ZrSe<sub>3</sub> in P2<sub>1</sub>/m; r2SCAN+D3; formation energy per atom -1.25 eV per atom
α-P<sub>4</sub>S<sub>3</sub>; revPBE (remark: it relaxed far from the starting structure); formation energy per atom -0.20 eV per atom; vs lab value: formation enthalpy = -53.5 kcal/mol (298 K)
BiTeCl in P6<sub>3</sub>mc; GGA-PBEsol; formation energy per atom -0.59 eV per atom; vs lab value: formation enthalpy = -165.2 kJ/mol (298 K, from decomposition vapour pressure data)
Cu2MgSiS4 in Pmn21; BLYP; formation energy per atom -0.77 eV per atom